Bi1 K1 Mg1 (space group P4/nmm) was studied in hybrid DFT (HSE06), where its atomic volume equals 34 A^3/atom. Co1 Ni3 Pt2 (space group P3m1) was studied in EAM (force field), where its atomic volume equals 12 A^3/atom. Within WC, La2 O6 Sn1 Sr1 (space group R-3) is found to have an atomic volume of 16 A^3/atom. C1 Si3 (space group P-3m1) was studied in DFT (LDA), where its atomic volume equals 14 A^3/atom. Na1 Rb1 S1 (space group F-43m) was studied in DFT-PBEsol, where its atomic volume equals 31 A^3/atom. Experimentally, Na1 Rb1 S1 (P4/nmm) has a volume of 27.78 Å³/atom (diffraction). Within mBEEF, F6 Ga1 Li1 Sn1 (space group P312) is found to have an atomic volume of 13 A^3/atom. Within DFT-PBEsol, Al4 N3 P1 (space group P-43m) is found to have an atomic volume of 13 A^3/atom. Pd2AuSn (space group Fm-3m) was studied in r2SCAN+rVV10, where its atomic volume equals 17 A^3/atom. Al3 As1 P1 Sb1 (space group P3m1) was studied in DFT-PBEsol, where its atomic volume equals 24 A^3/atom. Within DFT (r2SCAN), Ag1 S1 Sb1 (space group Pmn2_1) is found to have an atomic volume of 23 A^3/atom. Within PET-MAD-S 1.6 (machine-learned potential), Al1 As2 B5 P4 (space group P3m1) is found to have an atomic volume of 14 A^3/atom. Ag10InSn (space group C2/m) (+3% biaxial strain in the (001) plane) was studied in hybrid DFT (HSE06), where its atomic volume equals 19 A^3/atom. Within DFT-PBEsol, SiGe (space group Cm) (at 3 GPa) is found to have an atomic volume of 21 A^3/atom. Ir1 Pr1 Si1 (space group P4/nmm) was studied in DFT (r2SCAN) (remark: doubtful: it relaxed to a cell whose proportions differ from the given one's by over 8%), where its atomic volume equals 21 A^3/atom. Within SevenNet-l3i5 (machine-learned potential), Ni2 Si2 Zr1 (space group I4/mmm) is found to have an atomic volume of 14 A^3/atom. Experiment gives it a volume of 13.61 Å³/atom (diffraction). yuanjiangite (AuSn) (under uniaxial strain of +1% in the [1-100] direction) was studied in HISS, where its atomic volume equals 23 A^3/atom. In experiments on unstrained AuSn (P63/mmc), the volume is 22.35 Å³/atom (diffraction). Ag4 Al1 In1 Pt2 (space group P-6m2) was studied in DFT (r2SCAN), where its atomic volume equals 18 A^3/atom. Within PET-MAD-S 1.6+D3(BJ) (machine-learned potential), Al5 C3 N1 (space group P6_3mc) (-2% biaxial strain parallel to (0001)) is found to have an atomic volume of 11 A^3/atom. Experimentally, unstrained Al5 C3 N1 (P63mc) has a volume of 11.22 Å³/atom (diffraction). Within SevenNet-l3i5 (machine-learned potential), Cu1 O2 Rb1 (space group Cmcm) is found to have an atomic volume of 20 A^3/atom. As measured, Cu1 O2 Rb1 (Cmcm) has a volume of 19.50 Å³/atom (diffraction). Ge1 H1 (space group R-3m) was studied in HSE06+D3 (remark: doubtful: it relaxed to a cell whose proportions differ from the given one's by over 8%), where its atomic volume equals 18 A^3/atom. SrPbCdO2Br2 (space group Cm) was studied in r2SCAN+rVV10, where its atomic volume equals 23 A^3/atom. La1 Se3 Y1 (space group Fdd2) was studied in hybrid DFT (HSE06), where its atomic volume equals 32 A^3/atom. Al1 Mg2 Zn3 (space group R-3m) (-1.6% biaxial strain parallel to (0001)) was studied in DFT (r2SCAN), where its atomic volume equals 16 A^3/atom. Ru3 Si2 Zr1 (space group P6/mmm) was studied in DFT (r2SCAN), where its atomic volume equals 15 A^3/atom. As1 Ba1 Mg2 Sb1 (space group P3m1) was studied in PET-OMAD-S (machine-learned potential), where its atomic volume equals 29 A^3/atom. F1 La1 S1 (space group P-6m2) was studied in PET-MAD-S 1.6 (machine-learned potential), where its atomic volume equals 20 A^3/atom. In the lab, F1 La1 S1 (P4/nmm) shows a volume of 18.96 Å³/atom (diffraction). Within DFT-PBEsol, Ag2GaAlO4 (space group Pmma) is found to have an atomic volume of 11 A^3/atom. Within DFT (LDA), In1 Sb1 (+3% biaxial strain parallel to (111)) is found to have an atomic volume of 35 A^3/atom. As measured, unstrained In1 Sb1 (F-43m) has a volume of 33.85 Å³/atom (diffraction). Al4 Ba1 Rh1 Si2 (space group P4/mmm) was studied in MS2, where its atomic volume equals 19 A^3/atom. Within DFT (r2SCAN), Be1 Pb2 Sn1 Te4 (space group P2/m) is found to have an atomic volume of 30 A^3/atom. Within hybrid DFT (HSE06), In1 Ni1 Pt1 Sc1 (space group I-4m2) is found to have an atomic volume of 16 A^3/atom. Ag1 Na1 Si1 Te4 Zn1 (space group I-4) was studied in HISS, where its atomic volume equals 31 A^3/atom.